First-principles data

- MoPtS4 [P-6m2]: rVV10 lowest optical phonon at the zone centre (negative if imaginary) 22.67 cm⁻¹
- RuAu4 [R-3m], +1.5% biaxial strain in the (0001) plane: SevenNet-0 (machine-learned potential) energy relative to the unstrained cell 4.507 meV/atom, mean in-plane stress, positive in tension 2.625 GPa
- TaMoS2Se2 [P-6m2, No. 187], under biaxial strain of -3% in the (0001) plane: DFT-LDA calculated band gap 0.00 eV
- In4Ga2Se5S, sheet, +1.5% biaxial strain in its plane: MACE-MPA-0 (machine-learned potential) energy relative to the unstrained cell 3.644 meV/atom, mean in-plane stress, positive in tension 1.088 N/m
- zinc blende ZnS, +4.5% shear deformation between [110] and [001]: WC (remark: without LO-TO splitting) top optical phonon 293 cm-1; vs lab value: unstrained ZnS (F-43m): highest zone-centre phonon 277.5 cm⁻¹ (16 K, Raman scattering)
- Mg14AlGa [P-6m2]: optB88-vdW calculated band gap 0.00 eV
- Janus SnSSe [P3m1, No. 156], under biaxial strain of +1.6% in the (0001) plane: PET-OMat-S+D3(BJ) (machine-learned potential) volume 24.1 Å³/atom
- GeSi3 [R3m, No. 160], under biaxial strain of +3% in the (0001) plane: HSE06 hybrid DFT calculated smallest direct gap 0.997 eV
- InGaSeTe [R3m, No. 160], under biaxial strain of +1.2% in the (0001) plane: PBE+D3(BJ) strain normal to the (0001) plane -0.865 %
- Pd2TeSe3 [P21], -1% uniaxial strain along [001]: DFT (PBEsol) longest distance from Se to its first shell of neighbours 2.661 Å, mean transverse strain 0.371 %
- cubic SrTiO3 [Pm-3m], +3% uniaxial strain along [111], other dimensions held: DFT (PBEsol) hole mass (harmonic mean over directions) 1.174 m_e, energy relative to the unstrained cell 10.39 meV/atom, uniaxial stress, positive in tension 9.322 GPa
- TiTaWAl9 [Fmm2, No. 42]: WC density of states within about 0.4 eV of the Fermi level 0.261 states/eV per atom
- MgZnAsCl [P3m1, No. 156], at p = 1.5 GPa: r2SCAN meta-GGA volume 22.8 Å³/atom
- Hf3ZrSe8 [P-42m, No. 111]: SevenNet-l3i5 (machine-learned potential) energy of formation -1.07 eV/atom
- NaP2BiSe6 [P21, No. 4]: DFT (PBE) (remark: doubtful: the k-points may have missed a band edge, or a crossing of bands) calculated band gap 1.69 eV
- HfZrNiP [Pm, No. 6]: MACE-MPA-0 (machine-learned potential) bulk modulus 151 GPa
- Zr2SSe3 [P3m1, No. 156]: DFT (PBE) (remark: doubtful: it includes the strain energy of another functional's geometry) energy of formation -1.26 eV/atom
- MnFeTi2O6 [R3, No. 146]: MACE-MPA-0 (machine-learned potential) (remark: not the ground state) volume 11.2 Å³/atom
- C15 TaV2 [Fd-3m], -0.75% uniaxial strain along [001]: PET-MAD-S 1.6 (machine-learned potential) volume 14.9 Å³/atom; vs lab value: unstrained TaV2 (Fd-3m): volume 15.29 Å³/atom (diffraction)
- AgTaO3 [R-3c]: SevenNet-l3i5+D3(BJ) (machine-learned potential) volume 12.3 Å³/atom; vs lab value: AgTaO3 (R3c): volume 12.10 Å³/atom (diffraction)
- MoRu [Pm-3m, No. 221]: PET-OMat-S (machine-learned potential) energy of formation 0.34 eV/atom
- BAlN2 [P-4m2, No. 115]: PET-MAD-S 1.6 (machine-learned potential) energy of formation -1.14 eV/atom
- HfZrTi2N4 [Cccm, No. 66]: DFT (PBE) energy of formation -1.68 eV/atom
- Cd7Ge [P4/mmm, No. 123], in the unit cell of Cd7Sn: DFT (PBEsol) (remark: doubtful) density of states within about 0.2 eV of the Fermi level 0.405 states/eV per atom
- Si6C5Ge [Cm, No. 8]: DFT (PBE) lattice constant a 17.04 Å, lattice constant b 3.165 Å, lattice constant c 5.309 Å, density 3.494 g/cm³, mean distance to the nearest neighbour 1.934 Å, β of the conventional cell 90.17 °
- cubic TiO2 [Fm-3m, No. 225]: DFT (PBE) lowest optical phonon at the zone centre (negative if imaginary) -62.80 cm⁻¹
- Fe2Co [I4/mmm]: DFT (PBEsol) (remark: not the ground state) volume 10.4 Å³/atom
- InAl2GaO6 [R3, No. 146], under biaxial strain of +2% in the (0001) plane: HSE06 hybrid DFT calculated smallest direct gap 4.296 eV
- Ba2SrTi3O9 [Cmmm, No. 65]: DFT (PBE) (remark: doubtful) hole mass (harmonic mean over directions) 1.094 m_e
- FeIr2Ni [P-6m2, No. 187]: PET-OMat-S (machine-learned potential) elastic constant C44 87.43 GPa, Poisson's ratio (Hill average) 0.314, longitudinal speed of sound in a polycrystal 5.243 km/s, transverse speed of sound in a polycrystal 2.732 km/s, elastic Debye temperature 389.2 K
- WTiO4 [Cmmm, No. 65]: DFT (PBE) lattice constant a 6.686 Å, lattice constant b 6.925 Å, lattice constant c 2.875 Å, density 7.377 g/cm³, mean distance to the nearest neighbour 1.992 Å
- NaNO2 [Imm2, No. 44], +0.8% [010] uniaxial strain: r2SCAN meta-GGA calculated band gap 2.87 eV; vs lab value: unstrained NaNO2 (Imm2): optical gap 3.14 eV (293.15 K, optical absorption edge)